DFT results

In3Al2Sb2As3 in Imm2, (010) biaxial strain, ε = +3%
functional: r2SCAN
cell volume per atom: 29.8 Å^3/atom

RbAgC2 in P42/mmc
functional: SevenNet-0 (machine-learned potential)
remark: without LO-TO splitting
highest-frequency Γ mode without LO–TO splitting: 1948 cm⁻¹
lab value: RbAgC2 (P4/mmm): highest zone-centre phonon 1961 cm⁻¹ (powder, Raman)

SmB5C in P4mm
functional: SCAN+rVV10
heat of formation: -0.34 eV atom⁻¹

SnGeO3 in Cmcm
functional: PBEsol
remark: doubtful
static ε_r: 23.8

PtRe2Se2Te4 in P-6m2
functional: mBEEF
density of states N(E) averaged over approximately E_F ± 0.2 eV: 0.783 states/eV per atom
electron spin polarization in an energy window around E_F: 9.41 %
maximum site-projected spin moment: 0.429 μB

PbGe3 in P-4m2, (110) biaxial strain, ε = +0.5%
functional: BLYP
cell volume per atom: 31.3 Å^3/atom

Lu2C in R-3m
functional: HISS
cell volume per atom: 20.9 Å^3/atom

Au2Co2TeO6 in C2/m, +4.5% biaxial strain parallel to (010), zero out-of-plane strain
functional: r2SCAN
magnetization M: 0.55 μB per atom

Ag8Cu in C2/m, +1.5% biaxial strain in the (100) plane
functional: EAM (force field)
elastic strain energy: 3.652 meV atom⁻¹
average in-plane stress (σ_xx + σ_yy)/2 (tensile > 0): 2.312 GPa

Li2InNiF8 in Cmmm
functional: TASK
magnetization M: 0.25 μB per atom

PtAgCu2 in Pmm2
functional: LDA
remark: doubtful: it includes the strain energy of another functional's geometry
heat of formation: 0.05 eV atom⁻¹

Hf2Ni2GaBi in P-4m2
functional: QSGW
calculated E_gap: 0.40 eV